Calculated properties

Within DFT (PBEsol), a (111) slab of cubic Ag2O (8.2 Å film) is found to have an IP of 5.13 eV.

VSn3O8 (Immm) was studied in DFT-LDA, where its volume equals 11.5 Å^3/atom.

Within r2SCAN+D3(BJ), a (010) slab of In2GaAsP2 (Cc, #9) (6.2 Å film) is found to have a surface energy per unit area of 0.86 J m-2.

Within DFT (PBEsol), a neutral Si vacancy (site 1 of 5) in Si5GeN8 (Pm, #6) (28-atom cell) (remark: doubtful: the moment doesn't fit the electron count, so bands are partly filled on this k-mesh) is found to have a total spin magnetic moment of the cell of 3.518 μ_B and a max. atomic spin moment ms of 0.358 μ_B.

A (110) slab of PbSnTe2 (P4/mmm, #123) (9.6 Å film) was studied in HSE06 hybrid DFT, where its calculated min. direct gap equals 0.737 eV.

Within RPBE, Mo substituting for Pd in PdTe2 (P-3m1) (under -1% of biaxial strain in the (0001) plane, 25% Mo) is found to have a DOS near EF (about ±0.4 eV) of 0.591 states/eV per atom.

Within DFT-LDA, Ba3TaNbO8 (R3m, #160) (remark: doubtful: it includes the strain energy of another functional's geometry) is found to have a ΔEf of -3.22 eV/atom.

Cu at the Ni position in Co3Ni2Si10 (P-1, #2) (1 in 4) was studied in DFT (PBE), where its unit cell dimension a equals 3.812 Å, its b-axis length equals 6.602 Å, its unit cell dimension c equals 8.533 Å, its average nearest-neighbor distance at the 8-coordinate dopant site equals 2.396 Å and its change in cell volume per atom equals 0.856 %.

A (100) slab of trirutile MgSb2O6 (4.7 Å film) was studied in DFT (PBEsol), where its surface energy per unit area equals 1.30 J m-2.

The (010) surface of WP2 (Cmc21) (11.2 Å film) was studied in DFT (PBE), where its work function Φ equals 4.90 eV.

A (001) slab of scheelite ZrGeO4 (10.5 Å film) was studied in SevenNet-l3i5 (machine-learned potential), where its surface energy per unit area equals 0.89 J m-2.

Measurements on CaSnO3 (Pm-3m) find a volume of 10.97 Å³/atom (diffraction). Within rigid-ion Morse (force field), CaSnO3 (I4/mcm, #140) is found to have a volume of 12.5 Å^3/atom.

Measurements on SiO2 (amorphous) find an electron affinity of 0.9 eV (300 K, approximate). A (110) slab of orthorhombic tridymite (SiO2) (C222_1, #20) (13.2 Å film) was studied in DFT-LDA, where its EA equals 5.30 eV.

SrLaCuBO5 (P4bm) was studied in SevenNet-l3i5 (machine-learned potential), where its volume equals 12.8 Å^3/atom.

SnSi4C2Ge3 (Cm) was studied in r2SCAN meta-GGA, where its unit cell dimension a equals 12.22 Å, its b-axis length equals 3.660 Å and its unit cell dimension c equals 9.004 Å.

A (10-10) slab of Pb6S5Se (P-3m1, #164) (3.7 Å film) was studied in LAK, where its calculated energy band gap equals 1.22 eV.

Within rev-vdW-DF2, an isolated sheet of TiS2 (P6_3/mmc, #194) (4 layers) is found to have a cleaving energy of 0.40 J m-2.

Experiment gives bulk InP (sphalerite, F-43m) a band gap of 1.35 eV (at Γ). Within DFT (PBEsol), a (110) slab of zinc-blende InP (12.5 Å film) is found to have a calculated energy band gap of 1.08 eV.

MgZnAl4S8 (F-43m, #216) was studied in DFT-LDA, where its calculated energy band gap equals 2.34 eV.

A neutral N vacancy (site 1 of 4) in TiNb7N8 (Pmm2, #25) (32-atom cell, from the pure elements) was studied in DFT (PBEsol), where its formation enthalpy equals 3.18 eV.

Within DFT-LDA, the (010) surface of Al2AsSb (Cm) (10.6 Å film) is found to have a DOS near EF (about ±0.2 eV) of 0.449 states/eV per atom.

A (001) film of NiSi (about 11 Å thick, with Ge for the outermost Si) was studied in r2SCAN meta-GGA, where its work function Φ equals 4.63 eV.

Within DFT (PBE), Ta2As3P (C2/m) is found to have an average distance between Ta and its 9 nearest neighbours of 2.721 Å.

Within WC, C at the N position (next to 1 Sc and 5 Ti) in ScTi3N4 (Cmmm, #65) (25% C) is found to have a DOS near EF (about ±0.4 eV) of 0.310 states/eV per atom.

A (0001) slab of Mg3Au (P6_3/mmc, #194) (8.6 Å film) was studied in LDA+SOC, where its calculated energy band gap equals 0.00 eV.

Within DFT (PBE), a (0001) slab of Mo3TlTe3 (P6_3/m, #176) (9.2 Å film) is found to have an average nearest-neighbor distance of 2.794 Å, a slab thickness d between the centres of the outermost atoms of 7.145 Å and a shortest interatomic distance of 2.434 Å.

Experimentally, Fe3Pd (Pm-3m) has a volume of 13.91 Å³/atom (diffraction). Within MEAM (force field), L12 Fe3Pd is found to have a volume of 12.7 Å^3/atom.

A (11-20) slab of Cd2HgSeTe2 (P3m1, #156) (4.5 Å film) was studied in DFT (PBEsol), where its surface energy per unit area equals 0.20 J m-2.

Within DFT (PBEsol), a (100) slab of SnGeO4 (Cmmm, #65) (9.7 Å film) is found to have an IP of 7.77 eV.

An isolated sheet of PdPtSe2S2 (P-1, #2) (1 layer) was studied in rev-vdW-DF2, where its EA equals 4.30 eV.

Within HSE06 hybrid DFT, Cs2AgInBrCl5 (I4mm, #107) (remark: doubtful: it includes the strain energy of another functional's geometry) is found to have a formation energy referenced to the Fm-3m phases of Cs2AgInBr6 and Cs2AgInCl6 of 3.204 meV per atom.

Within DFT (PBEsol), the (010) surface of NbW (Cmme) (9.2 Å film) is found to have a work function Φ of 4.70 eV.